Q: What does PBE give for HfSi [Cmmm]?
A: The atomic volume is 17.7 A^3/atom.
Experimentally, HfSi (Pnma) has a volume of 16.97 Å³/atom (diffraction).

Q: What does PET-OMat-S (machine-learned potential) give for Cs2RbAsBr6 [Fm-3m]?
A: The atomic volume is 42.1 A^3/atom.

Task: estimate the EAM (force field) result for the Ni-Ag-Cu-Al compound NiAgCu4Al2 [R3m] (-1.6% uniaxial deformation along [11-20]).
Answer: atomic volume 14.1 A^3/atom

Task: estimate the LDA result for TlCdI3 [Cmcm].
Answer: atomic volume 33.4 A^3/atom

Task: estimate the PBE result for NaCl-type SnS.
Answer: atomic volume 25.3 A^3/atom
Measurements on it find a volume of 24.39 Å³/atom (diffraction).

Q: What does r2SCAN give for the Li-Ni-Cu-Sn compound LiNi3Cu3Sn [Amm2]?
A: The atomic volume is 12.3 A^3/atom.

Q: What does PBEsol give for ScIn2GaO6 [R3] (-0.75% biaxial strain in the (0001) plane)?
A: The atomic volume is 11.6 A^3/atom.

Q: What does PBEsol give for the potassium silver bismuth iodide K2AgBiI6 [Fm-3m]?
A: The atomic volume is 41.9 A^3/atom.

Q: What does LDA give for SnSi4Ge5 [I-4m2]?
A: The atomic volume is 21.8 A^3/atom.

Task: estimate the PBEsol result for the rubidium tantalum niobium oxide Rb3TaNb2O9 [Cm].
Answer: atomic volume 13.3 A^3/atom

Task: estimate the LDA result for the Pt-Tl compound PtTl4 [Im-3m] (at 2 GPa).
Answer: atomic volume 25.8 A^3/atom

Q: What does PBE give for the Ti-W compound TiW [Cmmm] (+3% uniaxial deformation along [010])?
A: The atomic volume is 16.3 A^3/atom.

Task: estimate the MACE-MPA-0 (machine-learned potential) result for the magnesium zinc oxide Mg2Zn3O5 [Imm2].
Answer: atomic volume 12.3 A^3/atom

Task: estimate the PET-OMat-S (machine-learned potential) result for WMoN2 [P3m1].
Answer: atomic volume 10.2 A^3/atom

Task: estimate the PBEsol result for SrCaPt3O8 [R3m].
Answer: atomic volume 13.6 A^3/atom

Task: estimate the PBE result for MgCdSn2O6 [R3] (-2% biaxial strain in the (0001) plane).
Answer: atomic volume 12.3 A^3/atom

Q: What does PBEsol give for the scandium indium nitride ScInN2 [R-3m]?
A: The atomic volume is 11.9 A^3/atom.

Task: estimate the PBE result for TiV4Si3 [I4/mcm] (-1.2% biaxial strain in the (001) plane).
Answer: atomic volume 13.2 A^3/atom

Q: What does PBEsol give for the tungsten molybdenum manganese boride WMoMnB2 [Cmmm]?
A: The atomic volume is 10.4 A^3/atom.

Task: estimate the PBE result for BaTiO3 [Amm2] (-0.8% uniaxial strain along [100]).
Answer: atomic volume 13.6 A^3/atom
As measured, unstrained BaTiO3 (Amm2) has a volume of 12.85 Å³/atom (diffraction).

Task: estimate the GFN1-xTB (tight binding) result for Ti5CN4 [R-3m] (biaxially strained by -1% in the (0001) plane).
Answer: atomic volume 9.2 A^3/atom

Q: What does PBEsol+D3(BJ) give for PbSnBr6 [R3]?
A: The atomic volume is 31.2 A^3/atom.

Task: estimate the PBE result for the strontium lead zirconium oxide SrPbZr2O6 [Pmm2] (biaxially strained by -0.8% in the (010) plane).
Answer: atomic volume 14.6 A^3/atom

Q: What does PBE give for the Ga-Sn compound GaSn3 [Fm-3m]?
A: The atomic volume is 26.2 A^3/atom.